DFT results

PET-OMat-S (machine-learned potential) gives Cd4Hg2Se5S (space group #156) an elastic stiffness constant C44 of 13.30 GPa, a maximum zone-centre vibrational frequency of the computational cell of 254.8 1/cm, a ΔE_mix vs. P3m1 Cd2HgS3 and P3m1 Cd2HgSe3 of 0.043 meV/atom, a Poisson's ratio (Voigt–Reuss–Hill average) of 0.345, a longitudinal wave velocity of the polycrystalline aggregate of 3.295 km/s and a polycrystalline transverse sound velocity of 1.601 km/s.

SevenNet-l3i5 (machine-learned potential) gives NaLiTaNbO6 (space group R3) an elastic stiffness constant C44 of 35.86 GPa, a maximum zone-centre vibrational frequency of the computational cell of 886.0 1/cm, a ΔE_mix vs. R3 NaLiTa2O6 and R3 NaLiNb2O6 of 1.853 meV/atom, a Poisson's ratio (Voigt–Reuss–Hill average) of 0.274, a longitudinal wave velocity of the polycrystalline aggregate of 5.205 km/s and a polycrystalline transverse sound velocity of 2.904 km/s.

MACE-MPA-0 (machine-learned potential) gives Cd5S2Se2Te (space group #119) an elastic stiffness constant C44 of 21.20 GPa, a Poisson's ratio (Voigt–Reuss–Hill average) of 0.354, a longitudinal wave velocity of the polycrystalline aggregate of 3.464 km/s, a polycrystalline transverse sound velocity of 1.648 km/s and a Debye temperature (elastic) of 178.1 K.

PET-OMat-S (machine-learned potential) gives TiAlN2 (space group P3m1) an elastic stiffness constant C44 of 77.45 GPa, a Poisson's ratio (Voigt–Reuss–Hill average) of 0.282, a longitudinal wave velocity of the polycrystalline aggregate of 9.306 km/s, a polycrystalline transverse sound velocity of 5.131 km/s and a Debye temperature (elastic) of 753.5 K.

PET-OMat-S (machine-learned potential) gives ScNbCo2Sb2 (space group #160) an elastic stiffness constant C44 of 84.08 GPa.

MACE-MPA-0 (machine-learned potential) predicts that Cd2Hg2ZnTe5 (space group #160) has an elastic stiffness constant C44 of 11.54 GPa and a Poisson's ratio (Voigt–Reuss–Hill average) of 0.332.

DFT (PBE) gives TlInP2 (space group #160) (remark: doubtful) an elastic stiffness constant C44 of 23.74 GPa, a Poisson's ratio (Voigt–Reuss–Hill average) of 0.281, a longitudinal wave velocity of the polycrystalline aggregate of 3.916 km/s, a polycrystalline transverse sound velocity of 2.161 km/s and a Debye temperature (elastic) of 237.5 K.

PET-MAD-S 1.6 (machine-learned potential) predicts that MoV4Si3 (space group I4/mcm) has an elastic stiffness constant C44 of 86.05 GPa, a maximum zone-centre vibrational frequency of the computational cell of 510.3 1/cm, a Poisson's ratio (Voigt–Reuss–Hill average) of 0.249, a longitudinal wave velocity of the polycrystalline aggregate of 7.572 km/s, a polycrystalline transverse sound velocity of 4.379 km/s and a Debye temperature (elastic) of 611.3 K.

DFT (PBEsol) gives LiAg3O2 (space group #166) an elastic stiffness constant C44 of 2.16 GPa.

MACE-MPA-0 (machine-learned potential) gives GaAlB4N6 (space group #156) an elastic stiffness constant C44 of 101.8 GPa, a Poisson's ratio (Voigt–Reuss–Hill average) of 0.258 and a H_V (empirical estimate) of 22.98 GPa.

MACE-MPA-0 (machine-learned potential) gives ScGaO3 (space group R32) an elastic stiffness constant C44 of 68.36 GPa, a maximum zone-centre vibrational frequency of the computational cell of 628.0 1/cm, a Poisson's ratio (Voigt–Reuss–Hill average) of 0.311, a longitudinal wave velocity of the polycrystalline aggregate of 7.536 km/s, a polycrystalline transverse sound velocity of 3.943 km/s and a Debye temperature (elastic) of 590.6 K.

PET-OMat-S (machine-learned potential) predicts that Ta4Cr3WN8 (space group #187) has an elastic stiffness constant C44 of 124.2 GPa, a maximum zone-centre vibrational frequency of the computational cell of 671.6 1/cm, a ΔE_mix vs. P-6m2 TaWN2 and P-6m2 TaCrN2 of -14.07 meV/atom, a Poisson's ratio (Voigt–Reuss–Hill average) of 0.250, a longitudinal wave velocity of the polycrystalline aggregate of 6.352 km/s and a polycrystalline transverse sound velocity of 3.666 km/s.

SevenNet-l3i5 (machine-learned potential) gives CrMo3C2N2 (space group P-6m2) an elastic stiffness constant C44 of 55.08 GPa, a Poisson's ratio (Voigt–Reuss–Hill average) of 0.374, a longitudinal wave velocity of the polycrystalline aggregate of 7.701 km/s, a polycrystalline transverse sound velocity of 3.456 km/s and a Debye temperature (elastic) of 540.6 K.

DFT (PBEsol) gives alpha-WO3 (space group #129) an elastic stiffness constant C44 of 59.94 GPa, a Poisson's ratio (Voigt–Reuss–Hill average) of 0.270, a longitudinal wave velocity of the polycrystalline aggregate of 6.830 km/s, a polycrystalline transverse sound velocity of 3.834 km/s and a Debye temperature (elastic) of 527.9 K. Measurements on WO3 (phase not stated) find a Debye temperature of 380 K (1 to 55 K, calorimetric, heat capacity).

DFT (PBEsol) gives Cd5S2SeTe2 (space group #160) (remark: doubtful) an elastic stiffness constant C44 of 12.39 GPa, a Poisson's ratio (Voigt–Reuss–Hill average) of 0.374, a longitudinal wave velocity of the polycrystalline aggregate of 3.491 km/s, a polycrystalline transverse sound velocity of 1.564 km/s and a Debye temperature (elastic) of 170.7 K.

SevenNet-l3i5 (machine-learned potential) predicts that SrZnAlSi2 (space group #156) has an elastic stiffness constant C44 of 13.96 GPa, a Poisson's ratio (Voigt–Reuss–Hill average) of 0.332, a longitudinal wave velocity of the polycrystalline aggregate of 4.864 km/s, a polycrystalline transverse sound velocity of 2.439 km/s and a Debye temperature (elastic) of 287.3 K.

PET-OMat-S (machine-learned potential) gives Nb2Cr2CN (space group #99) an elastic stiffness constant C44 of 109.5 GPa, a Poisson's ratio (Voigt–Reuss–Hill average) of 0.272, a longitudinal wave velocity of the polycrystalline aggregate of 7.579 km/s, a polycrystalline transverse sound velocity of 4.243 km/s and a Debye temperature (elastic) of 621.6 K.

Stillinger-Weber (force field) gives CdHgSSe (space group #156) an elastic stiffness constant C44 of 25.76 GPa, a Poisson's ratio (Voigt–Reuss–Hill average) of 0.287, a longitudinal wave velocity of the polycrystalline aggregate of 3.782 km/s, a polycrystalline transverse sound velocity of 2.066 km/s and a Debye temperature (elastic) of 230.2 K.

PET-OMat-S (machine-learned potential) gives LiNbO3-type LiTaO3 an elastic stiffness constant C44 of 89.01 GPa, a Poisson's ratio (Voigt–Reuss–Hill average) of 0.221, a longitudinal wave velocity of the polycrystalline aggregate of 5.735 km/s, a polycrystalline transverse sound velocity of 3.434 km/s and a Debye temperature (elastic) of 511.4 K. When it is measured, the C44 is 94 GPa (single crystal, 298 K), the Poisson's ratio is 0.207 (trigonal, 298 K, Hill average of single-crystal elastic constants), the longitudinal speed of sound is 6.19 km/s (acoustic velocity for backward Brillouin scattering), the transverse speed of sound is 3.6 km/s and the Debye temperature is 504 K (single crystal, from elastic constants, tantalum-rich crystal, from measured elastic constants).

PET-MAD-S 1.6 (machine-learned potential) gives W2Mo5 (space group #166) an elastic stiffness constant C44 of 100.9 GPa, a Poisson's ratio (Voigt–Reuss–Hill average) of 0.280, a longitudinal wave velocity of the polycrystalline aggregate of 5.103 km/s, a polycrystalline transverse sound velocity of 2.822 km/s and a Debye temperature (elastic) of 372.5 K.

DFT (r2SCAN) predicts that rosiaite-type PbSb2O6 has an elastic stiffness constant C44 of 41.21 GPa, a Poisson's ratio (Voigt–Reuss–Hill average) of 0.304, a longitudinal wave velocity of the polycrystalline aggregate of 5.011 km/s, a polycrystalline transverse sound velocity of 2.659 km/s and a Debye temperature (elastic) of 361.1 K.

SevenNet-0 (machine-learned potential) gives CoAgSb2 (space group #164) an elastic stiffness constant C44 of 21.77 GPa, a Poisson's ratio (Voigt–Reuss–Hill average) of 0.382, a longitudinal wave velocity of the polycrystalline aggregate of 3.943 km/s, a polycrystalline transverse sound velocity of 1.721 km/s and a Debye temperature (elastic) of 210.4 K.

MACE-MPA-0 (machine-learned potential) gives GdYN2 (space group P4/mmm) an elastic stiffness constant C44 of 117.7 GPa.

PET-OMAD-S (machine-learned potential) gives ZrTa4C5 (space group R-3m) an elastic stiffness constant C44 of 209.7 GPa and a Poisson's ratio (Voigt–Reuss–Hill average) of 0.261. Experiment gives ZrTa4C5 (Fm-3m) a Poisson's ratio of 0.212 (298 K, about 89% dense).

SevenNet-0+D3(BJ) (machine-learned potential) gives TiSn2S3Se3 (space group #146) an elastic stiffness constant C44 of 5.34 GPa and a Poisson's ratio (Voigt–Reuss–Hill average) of 0.341.

PET-MAD-S 1.6 (machine-learned potential) gives Sn2AsI (space group #166) an elastic stiffness constant C44 of 24.45 GPa.

PET-OMat-S (machine-learned potential) predicts that FeCoNi (space group P3m1) has an elastic stiffness constant C44 of 42.48 GPa, a Poisson's ratio (Voigt–Reuss–Hill average) of 0.348, a longitudinal wave velocity of the polycrystalline aggregate of 5.316 km/s, a polycrystalline transverse sound velocity of 2.569 km/s and a Debye temperature (elastic) of 385.4 K. As measured, FeCoNi (alloy, Fm-3m) has a Poisson's ratio of 0.34 (isotropic average from single-crystal sound velocities).

MACE-MPA-0 (machine-learned potential) gives GaAlSbBi (space group #160) an elastic stiffness constant C44 of 19.22 GPa, a Poisson's ratio (Voigt–Reuss–Hill average) of 0.308, a longitudinal wave velocity of the polycrystalline aggregate of 3.744 km/s, a polycrystalline transverse sound velocity of 1.972 km/s and a Debye temperature (elastic) of 207.8 K.

SevenNet-0 (machine-learned potential) predicts that Y3Al2InN6 (space group #156) has an elastic stiffness constant C44 of 38.22 GPa, a maximum zone-centre vibrational frequency of the computational cell of 797.0 1/cm and a ΔE_mix vs. P3m1 YAlN2 and P3m1 YInN2 of 12.90 meV/atom.

PET-MAD-S 1.6 (machine-learned potential) gives TlGaTe2 (space group I4/mcm) an elastic stiffness constant C44 of 11.61 GPa, a Poisson's ratio (Voigt–Reuss–Hill average) of 0.277, a longitudinal wave velocity of the polycrystalline aggregate of 2.405 km/s, a polycrystalline transverse sound velocity of 1.337 km/s and a Debye temperature (elastic) of 140.0 K. In the lab, it shows a Debye temperature of 155 K (TlSe type).

DFT (PBE) predicts that In7Mo (space group Im-3m) (remark: not the ground state) has an elastic stiffness constant C44 of 20.41 GPa, a maximum zone-centre vibrational frequency of the computational cell of 140.2 1/cm and a maximum local spin moment of 1.796 μ_B.

SevenNet-l3i5 (machine-learned potential) predicts that Ru2IrCo (space group I4/mmm) has an elastic stiffness constant C44 of 143.1 GPa, a Poisson's ratio (Voigt–Reuss–Hill average) of 0.357, a longitudinal wave velocity of the polycrystalline aggregate of 5.428 km/s, a polycrystalline transverse sound velocity of 2.558 km/s and a Debye temperature (elastic) of 360.4 K.